{"formula": "Al2Bi2Mn2O9", "sg": "Pbam", "xc": "PBE+U", "enthalpy of formation [eV per atom]": -2.37}
{"formula": "Ge2S5Sc2", "sg": "P-3m1", "xc": "LDA", "lowest zone-center optical phonon frequency (negative if imaginary) [1/cm]": 35.41}
{"formula": "H2O4Se", "sg": "P2_12_12_1", "case": "+1% uniaxial strain along [010]", "xc": "r2SCAN+D3(BJ)", "cell parameter a [Å]": 4.565, "b lattice parameter [Å]": 8.152, "unit-cell parameter c [Å]": 8.201, "crystal density [g cm⁻³]": 3.155, "average nearest-neighbor distance ⟨d_NN⟩ [Å]": 1.261, "shortest center-to-vertex distance in the O coordination polyhedron [Å]": 1.010, "expt.": "H2O4Se (P212121): a = 4.623, b = 8.181, c = 8.542 Å (diffraction, on the paper's own axes); unstrained H2O4Se (P212121): density = 2.95 g/cm³ (given as specific gravity)"}
{"formula": "In4PNSb2", "sg": "Pmm2", "xc": "PET-OMat-S (machine-learned potential)", "remark": "without LO-TO splitting", "highest optical phonon frequency at Γ [1/cm]": 334}
{"formula": "NiSeSn", "sg": "P2_13", "xc": "MACE-MPA-0 (machine-learned potential)", "enthalpy of formation [eV per atom]": -0.32}
{"formula": "molybdenum", "sg": "I4/mmm", "xc": "PW91", "near-Fermi-level density of states (DOS, window half-width ≈ 0.4 eV) [states/eV per atom]": 0.939}
{"formula": "tungsten trisulfide", "sg": "P4/ncc", "xc": "PBEsol", "crystal density [g cm⁻³]": 4.830, "average nearest-neighbor distance ⟨d_NN⟩ [Å]": 2.196, "cell parameter a [Å]": 5.794, "unit-cell parameter c [Å]": 11.47, "first-shell ⟨d⟩ at the S site [Å]": 2.264}
{"formula": "Ti2Ta2NbCo5", "sg": "P4/mmm", "case": "+1.5% biaxial strain in the (110) plane", "xc": "vdW-DF", "near-Fermi-level density of states (DOS, window half-width ≈ 0.2 eV) [states/eV per atom]": 1.262, "avg. in-plane stress (+ = tension) [GPa]": 2.192}
{"formula": "GeSe", "case": "sheet, +1.5% biaxial strain in its plane", "xc": "PBEsol", "ionisation energy [eV]": 4.52}
{"formula": "B2NP", "case": "nanosheet, +3% biaxial strain in its plane", "xc": "AM05", "lowest zone-center optical phonon frequency (negative if imaginary) [1/cm]": 148.8}
{"formula": "Ga3AlAs3P", "sg": "Amm2", "xc": "PET-OMAD-S+D3(BJ) (machine-learned potential)", "average volume per atom [Å³/atom]": 21.5}
{"formula": "B1 lanthanum nitride", "case": "+4.5% shear strain between [110] and [001]", "xc": "PBEsol", "calculated E_gap [eV]": 0.00}
{"formula": "ordered Mg0.6Zn0.4O", "sg": "C2/m", "case": "+1.6% biaxial strain in the (001) plane", "xc": "GLLB-SC", "electron effective mass [m0]": 0.34}
{"formula": "AgAuBi2K4", "sg": "C2/m", "case": "+0.5% biaxial strain in the (100) plane", "xc": "HSE06@PBE", "calculated E_gap [eV]": 1.41}
{"formula": "GaAlSb2", "sg": "Cm", "case": "Cm order with 56% unlike pairs", "xc": "r²SCAN", "average volume per atom [Å³/atom]": 29.2}
{"formula": "ordered GeZr0.5Ti0.5O3", "sg": "P4/mmm", "case": "at 8 GPa", "xc": "HSE06", "calculated direct gap E_g,dir [eV]": 2.751}